Calculated properties

* HfTiW₄ (F-43m, cubic): WC (remark: doubtful: it includes the strain energy of another functional's geometry) E_form -0.06 eV/atom
* Li₃MoO₃F₃ (R3, rhombohedral), at a pressure of 3 GPa: r2SCAN ε_s 8.9
* LuAl (Pm-3m, cubic): GAM elastic stiffness constant C44 99.91 GPa, ν_H 0.237
* Na₂LaO₆I (R-3, rhombohedral), +2% (11-20) biaxial strain: PBEsol (remark: without LO-TO splitting) top zone-centre optical mode 718 cm⁻¹
* AlB₂PAs₂ (Imm2, orthorhombic): r2SCAN mean atomic volume 15.8 Å^3/atom
* Ba₃Sr (P4/mmm, tetragonal): r2SCAN mean atomic volume 62.7 Å^3/atom
* Cd₇Se₅Te₂ (R3m, rhombohedral): PBEsol mean atomic volume 29.8 Å^3/atom
* In₄AlPSb₄ (I-4m2, tetragonal): r2SCAN lattice constant a 4.488 angstrom, c lattice constant 31.73 angstrom, theoretical density 5.217 g/cm3, mean distance to the closest neighbouring atom 2.719 angstrom
* Cd₄SnSb (P4/mmm, tetragonal): revTPSS mean atomic volume 26.8 Å^3/atom
* HgCd₃SeTe₃ (P3m1, trigonal): B1WC computed energy band gap 0.76 eV
* MgCdTe2 (P-4m2): SG4 mean atomic volume 33.7 Å^3/atom
* RbCuS (Cmcm): r2SCAN mean atomic volume 33.7 Å^3/atom
* tetradymite-type Sb₂SeTe₂ (R-3m, rhombohedral), at a pressure of 2 GPa: r2SCAN+D3(BJ) (remark: without LO-TO splitting) top zone-centre optical mode 189 cm⁻¹ [measured: Sb2SeTe2 (rhombohedral tetradymite-type, R-3m) at ambient pressure: highest zone-centre phonon = 168 cm⁻¹ (300 K, polarised micro-Raman)]
* InBiO₂ (P6₃/mmc, hexagonal): SCAN density of electronic states g(E) within roughly 0.2 eV on either side of the Fermi level 0.127 states/eV per atom
* CrNi₂ (Cmcm, orthorhombic): SevenNet-0 (machine-learned potential) (remark: without LO-TO splitting) top zone-centre optical mode 290 cm⁻¹
* Y6Sb3AsSe2 (C2): r2SCAN computed energy band gap 0.00 eV